First-principles data

Compound; Space group; System; lab value; Functional; Remark; Result
Li2O; P-6; -; "Li2O (Fm-3m): density = 2.01 g/cm³ (288 to 293 K); Li2O (cubic, Fm-3m): cohesive energy = 4.04 eV per atom (atomization enthalpy at 298 K, thermochemical cycle)"; DFT (r2SCAN); -; "mass per unit volume 2.14 g/cm³; formation energy ΔEcp relative to the most competing phases 124 meV per atom; cohesive energy of the solid 3.86 eV atom⁻¹"
Ni7O8; Fm-3m; transition: Néel; -; HSE06 fit to orders; -; "Néel temperature in the mean-field approximation from a fit to HSE06 energies of magnetic configurations 403 K; paramagnetic Curie temperature θp by energy-mapping analysis with HSE06 -397 K; HSE06 spin-wave bandwidth from exchange constants fitted to magnetic orderings 108 meV; spin-wave speed c from a spin model fitted to HSE06 energies of magnetic orderings 36.6 km s⁻¹"
GaHfN (gallium hafnium nitride); Pm; -; -; DFT (r2SCAN); -; heat of formation -1.22 eV atom⁻¹
FePt (iron platinum); Imma; -; FePt (P4/mmm): saturation moment per atom = 1.7 μB (magnetization); DFT (r2SCAN); -; net magnetization 1.77 μ_B/atom
MnP-type FeAs; Pnma; (101) surface; -; DFT (r2SCAN); -; work function 4.92 eV
Tl4Ca3O9 (thallium calcium oxide); Cm; -; -; DD-r2SCANH with spin-orbit coupling; -; calculated band gap Eg 2.05 eV
CrTa17N9 (chromium tantalum nitride); Cm; (311) facet; -; DFT (r2SCAN); -; γ_surf 2.73 J/m²
AgFeO4Se; P21/c; -; -; r2SCAN+U+rVV10; -; net magnetization 0.00 μ_B/atom
TiRuTeO7; P21; -; -; r2SCAN+rVV10; -; heat of formation -1.78 eV atom⁻¹
(111) α-PbO2-type calcium chloride surface; -; -; -; DFT (r2SCAN); -; γ_surf 0.31 J/m²
Y2CoVN4 (yttrium cobalt vanadium nitride); P21/c; -; -; DFT (r2SCAN); -; "maximum local magnetic moment 1.96 μ_B; magnetization 0.00 T; E(lowest non-FM order) − E(FM) -14 meV per magnetic atom"
Sr3FeN3 (strontium iron nitride); P21/c; -; -; DFT (r2SCAN); the magnetic order is undecided; net magnetization 0.29 μ_B/atom
Na9Tl3NiCo7W6O32; Cm; -; -; r2SCAN+U; -; net magnetization 0.00 μ_B/atom
VNbO4F2; P3; -; -; r2SCAN+rVV10; -; mean atomic volume 12.4 A^3/atom
Fe2Bi3SbO10; Pnnm; -; -; r2SCAN+U+rVV10; -; heat of formation -1.56 eV atom⁻¹
La2Fe3O7 (lanthanum iron oxide); P21; -; -; DFT (r2SCAN); -; "maximum local magnetic moment 3.54 μ_B; magnetization 0.00 T; E(lowest non-FM order) − E(FM) -133 meV per magnetic atom"
Bi2SnO6 (bismuth tin oxide); P-1; -; -; DFT (r2SCAN); -; "modulus of rigidity 54 GPa; Young's modulus of elasticity 137 GPa"
CsAl2I7 (cesium aluminum iodide); Pnma; -; -; DFT (r2SCAN); -; net magnetization 0.00 μ_B/atom
CuSiO3 (copper metasilicate); Pnma; -; -; r2SCAN+U; -; net magnetization 0.00 μ_B/atom
Zn2InPTe2; Imm2; -; -; r2SCAN+rVV10; -; calculated band gap Eg 1.38 eV
CdMnO3 (cadmium manganese oxide); R-3c; -; -; r2SCAN+U; -; calculated band gap Eg 0.98 eV
GaSn3As5; R3m; -; -; r2SCAN+rVV10; -; net magnetization 0.00 μ_B/atom
(310) intermetallic Au2Ga3Al surface; C2221; -; -; DFT (r2SCAN); -; γ_surf 0.98 J/m²
Mn2FeAl; Imm2; -; -; DFT (r2SCAN); -; bulk modulus K 105 GPa